Simulation summary

| formula | symmetry | case | method | volume [Å³/atom] | lab value |
|---|---|---|---|---|---|
| GeS<sub>2</sub> (germanium disulfide) | P4<sub>2</sub>/nmc | biaxial ε<sub>∥</sub> = -3%, (001) plane | PET-MAD-S 1.6+D3(BJ) (machine-learned potential) | 21.6 | unstrained GeS2 (I-42d): volume 22.88 Å³/atom (diffraction) |